With PBE0@PBE, we obtain for ordered Sn1.5Ge0.5SiN4 (Pm) (+1.6% biaxial strain in the (010) plane) a computed smallest valence-to-conduction band gap at the same k-point of 2.861 eV.
With vdW-DF, we obtain for anatase HfO2 (-1% biaxial strain in the (001) plane) a computed smallest valence-to-conduction band gap at the same k-point of 4.743 eV. In the lab, unstrained HfO2 (monoclinic, P21/c) shows a smallest direct gap of 5.61 eV (powder, 300 K, diffuse reflectance).
Calculations on ordered Ge0.75Si0.25O2 (C2/m) (-0.8% uniaxial strain along [001]) with rev-vdW-DF2 yield a computed smallest valence-to-conduction band gap at the same k-point of 2.125 eV.
Calculations on magnesite (MgCO3) with HSE06@PBE yield a computed smallest valence-to-conduction band gap at the same k-point of 7.705 eV.